A slab model of the (100) surface of CaRuSn (thickness t ≈ 9 Å (ordered-cell indices), Y substitution at the outermost Ca sites) was studied in HSE06, where its density of states within about 0.2 eV of the Fermi level equals 0.565 states/eV per atom.

ordered Mg₀.₄Cd₀.₄Hg₀.₂Se₀.₂Te₀.₈ (C2) was studied in TASK, where its hole mass (harmonic mean over directions) equals 0.431 m_e.

Within PBEsol, the (10-10) surface of La2Zn3Al6 (P-62m) (13.4 Å film) is found to have a surface energy of 1.39 J/m².

MgY₃Pd₂CuAl₂(110) (Amm2) (5.7-Å-thick slab) was studied in HSEsol, where its density of states within about 0.2 eV of the Fermi level equals 0.498 states/eV per atom.

Within r²SCAN+D3(BJ)-ATM, CaHfO₃(112̄0) (R3̄) (11.0-Å-thick slab) is found to have a calculated smallest direct gap of 4.475 eV.

A slab model of the (001) surface of MnGaSn (with a thickness of about 12 Å) was studied in HSE06, where its calculated band gap equals 0.00 eV.

monoclinic PbSeO₄(001) (3.5-Å-thick slab) was studied in HISS+SOC, where its calculated smallest direct gap equals 5.605 eV. Experiment gives bulk PbSeO4 (P21/c) a band gap of 4.3 eV (powder, diffuse reflectance).

Within r2SCAN, MnRuNiGa (F4̄3m) is found to have a net moment of 1.03 μB per atom.

Within PBEsol, the V_Ag× defect (site 2 of 2) in LiAg₂SbS₄ (I4̄) (pure-element reservoirs, 32-atom supercell) is found to have a defect formation energy of 1.24 eV.

Within HSE06, TiCr (P6₃/mmc) is found to have a density of states within about 0.4 eV of the Fermi level of 0.999 states/eV per atom.

Within HISS, Ag₂Zn₈Ga(001) (C2/m) (12.7-Å-thick slab) (remark: doubtful: it includes the strain energy of another functional's geometry) is found to have a surface energy of 0.92 J/m².

Within MVS, Mg₃Ru₂Ga₃ (P6̄2m) is found to have a density of states within about 0.4 eV of the Fermi level of 0.448 states/eV per atom.

A neutral Au vacancy in AuCu4Sn (F-43m) (24-atom cell) was studied in r2SCAN, where its density of states within about 0.4 eV of the Fermi level equals 0.370 states/eV per atom.

Ni₂AuSn₂Sb₂(101̄1) (R3̄m) (11.0-Å-thick slab) was studied in SevenNet-0 (machine-learned potential), where its surface energy equals 0.38 J/m².

Within HSE06, Ca substituting for Mo in MoAs2 (C2/m) (8.33% Ca) is found to have a density of states within about 0.4 eV of the Fermi level of 0.221 states/eV per atom.

Within PBEsol, the Zr_Ru defect in B20 RuGe (P2₁3) (substitution level 1/16) (remark: doubtful: the moment doesn't fit the electron count, so bands are partly filled on this k-mesh) is found to have a calculated gap between filled and empty levels of 0.000 eV.

WFe₂Ni(100) (I4̄m2) (5.4-Å-thick slab) was studied in PBEsol+DMFT, where its largest lasting moment of a d shell in the paramagnet equals 2.373 μB and its largest instantaneous moment of a d shell equals 2.658 μB.

NbAuAl(110) (I4mm) (8.4-Å-thick slab) was studied in r2SCAN, where its surface energy equals 1.59 J/m².

Within LDA, CuGaGe(110) (F4̄3m) (6.1-Å-thick slab) is found to have a density of states within about 0.2 eV of the Fermi level of 0.505 states/eV per atom.

The Cᵢ× defect in TiHf₄NbC₆ (P3m1) (pure-element reservoirs, 48-atom supercell) was studied in HSE06 (remark: doubtful: it includes the strain energy of another functional's geometry), where its defect formation energy equals 3.06 eV.

delafossite LaCuO2 (R-3m) was studied in HSE06, where its calculated widest gap near the Fermi level equals 3.875 eV and its calculated gap between filled and empty levels equals 3.875 eV.

A neutral Tl vacancy (site 1 of 2) in Tl6SI4 (P4/mnc) (44-atom cell) was studied in HSE06, where its calculated widest gap near the Fermi level equals 2.050 eV and its largest spin moment on one atom equals 0.216 μB. In the lab, undoped Tl6SI4 (P4/mnc) shows a band gap of 2.04 eV (direct).

The (100) surface of MgCu5 (C2/m) (11.6 Å film) was studied in WC (remark: doubtful: it includes the strain energy of another functional's geometry), where its surface energy equals 2.17 J/m².

Within r²SCAN+rVV10, Ir substituting for Rh (site 2 of 2) in SrRh2P2 (P3221) (1 in 12) is found to have a calculated widest gap near the Fermi level of 0.214 eV and a calculated gap between filled and empty levels of 0.214 eV.